Computed values

Compound & Space group & Case & measured & Method & Remark & Result \\
\hline
rhombohedral Ti$_3$NbC$_2$N$_2$ & R$\bar{3}$m, No. 166 & lattice parameters set to Zr$_3$NbC$_2$N$_2$ values & - & optPBE-vdW & - & DOS within ~0.2 eV of E$_F$ 0.518 states/eV per atom \\
B2 cobalt monosilicide & - & uniaxial [001] strain of +1.6% & - & DFT-r2SCAN & doubtful: the average over energy may be far from the value at the Fermi level itself, and can even change the other way & DOS within ~0.2 eV of E$_F$ 0.491 states/eV per atom \\
Pt4NiGa & Cmmm & spins ferromagnetic & - & DFT-PBEsol & - & average volume per atom 14.0 A^3/atom \\
delafossite YCuO2 & R-3m & -2.4% biaxial strain in the (10-10) plane & - & G0W0+BSE & - & E$_B$ of the lowest-lying direct exciton 0.758 eV; lowest bright exciton energy 3.285 eV; index of refraction n at a wavelength of 589 nm accounting for electron-hole attraction 2.434 \\
monoclinic Sr$_2$Zn$_2$As$_3$ & C2/m, No. 12 & -1.2% (001) biaxial strain & - & DFT-r2SCAN & - & energy difference ΔE with respect to the unstrained lattice 2.788 meV atom⁻¹; mean in-plane stress σ$_∥$ (positive = tensile) -1.442 GPa \\
orthorhombic Y$_3$GaSe$_2$ & Immm, No. 71 & - & - & DFT-r2SCAN & - & formation energy per atom -1.67 eV/atom \\
monoclinic Y$_4$SnPTe$_2$ & P2/m, No. 10 & P2/m-type order, 46% pairs of dissimilar atoms & - & DFT-HSE06 & - & DOS within ~0.4 eV of E$_F$ 0.266 states/eV per atom \\
cubic Mn$_2$PtIn & F$\bar{4}$3m, No. 216 & - & - & SOGGA & - & formation energy per atom -0.09 eV/atom \\
tetragonal MgRh$_5$P & P4/mmm, No. 123 & - & - & WC & doubtful: it includes the strain energy of another functional's geometry & formation energy per atom -0.35 eV/atom \\
monoclinic HfTi$_2$Zn$_2$Al$_2$ & C2/m, No. 12 & +1.5% (001) biaxial strain & - & rMS-RPBEl & doubtful: the average over energy may be far from the value at the Fermi level itself, and can even change the other way & DOS within ~0.4 eV of E$_F$ 0.726 states/eV per atom \\
orthorhombic MgV$_2$S$_4$ & Imm2, No. 44 & external pressure of 4 GPa & - & DFT-r2SCAN & - & cell parameter a 3.205 Å; b-axis lattice constant 12.88 Å; c lattice constant 5.471 Å; mass per unit volume 3.743 g/cc; mean NN distance 2.359 Å; mean distance d$_{avg}$ of the 6 nearest atoms from the V site 2.349 Å \\
cubic Li$_2$RhGa & F$\bar{4}$3m, No. 216 & -1.2% (001) biaxial strain & unstrained Li2RhGa (F-43m): volume 13.72 Å³/atom (diffraction) & rev-vdW-DF2 & - & average volume per atom 13.3 A^3/atom \\
rhombohedral Mo$_2$ZnC & R$\bar{3}$m, No. 166 & - & - & DFT-PBEsol & - & DOS within ~0.2 eV of E$_F$ 0.724 states/eV per atom; Fermi-surface average of v$_F$ 3.676 10⁵ m/s \\
CuS2C2O6F6 & P-1 & -1.5% uniaxial strain along [010], other dimensions held & - & r2SCAN+D3(BJ) & - & net spin moment 0.06 μB/atom \\
SO2 & Aea2 & +1% uniaxial strain along [010] & - & HSE06+D3 & - & maximum first-shell bond length around sulfur 1.423 Å; mean lateral strain ε$_{lat}$ -0.284 % \\
Cs2SiH6 & Fm-3m & +2% uniaxial strain along [001], other dimensions held & - & DFT-PBEsol & doubtful & hole effective mass (harmonic mean over directions) 1.657 m0 \\
rhombohedral PtAuAg$_2$ & R$\bar{3}$m, No. 166 & uniaxial [0001] strain of +1.2% & - & DFT-r2SCAN & - & average volume per atom 16.8 A^3/atom \\
rhombohedral MnCr$_2$PbSe$_6$ & R3, No. 146 & - & - & DFT-PBEsol & - & average volume per atom 21.3 A^3/atom \\
tetragonal CrPt$_4$Cu$_3$ & I4/mmm, No. 139 & - & - & DFT-PBEsol & - & DOS within ~0.2 eV of E$_F$ 0.648 states/eV per atom; degree of spin polarisation around E$_F$ 27.21 %; largest local spin magnetic moment μ$_{spin}$ 2.400 Bohr magnetons \\
orthorhombic YGa & Cmcm, No. 63 & uniaxial [100] strain of -2% & - & DFT-r2SCAN & - & DOS within ~0.2 eV of E$_F$ 0.761 states/eV per atom; Fermi-surface average of v$_F$ 3.254 10⁵ m/s; energy difference ΔE with respect to the unstrained lattice 2.826 meV atom⁻¹; uniaxial tensile stress (negative in compression) -1.862 GPa \\
monoclinic Hf$_3$PtS$_4$Te$_4$ & P2/m, No. 10 & - & - & rev-vdW-DF2 & - & average volume per atom 25.8 A^3/atom \\
SrPtAl2 & P21/m & - & - & DFT-r2SCAN & - & DOS within ~0.4 eV of E$_F$ 0.439 states/eV per atom; Voigt–Reuss–Hill shear modulus 39.41 GPa; Hill-averaged Young's modulus 98.41 GPa; Poisson's ratio (Hill) 0.249; polycrystalline P-wave velocity 4.339 km/s; isotropic aggregate V$_S$ 2.510 km/s \\
InGa$_2$TeSe$_2$ & - & 2D slab, +2% in-plane uniaxial strain perpendicular to the shortest lattice vector & - & SCAN & - & hole effective mass (harmonic mean over directions) 0.250 m0 \\
monoclinic Ca$_2$BiNbO$_6$ & C2/m, No. 12 & uniaxial [010] strain of -2% & - & GLLB-SC & - & calculated lowest direct band-gap energy E$_{dir}$ 3.781 eV \\